DFT results

Formula & Space group & experiment & Theory & Volume [Å³/atom] \\
\hline
In3Te2Se2 & C2/m & - & r2SCAN+rVV10 & 27.9 \\
Mg17HgSi9 & R3 & - & DFT (r2SCAN) & 21.2 \\
cubic perovskite BaNbO3 & Pm-3m & volume 13.18 Å³/atom (diffraction) & DFT (r2SCAN) & 13.8 \\
ZnSeS & P2_13 & - & DFT (r2SCAN) & 19.2 \\
InGa4N5 & Cmc2_1 & - & hybrid DFT (HSE06) & 12.1 \\
Ba3La2Ge2Te4 & R3m & - & r2SCAN+rVV10 & 35.3 \\
AlBN2 & P2 & - & DFT (r2SCAN) & 9.2 \\
Ca3Si2O4(CN2)3 & P-31m & - & PBE0 & 14.2 \\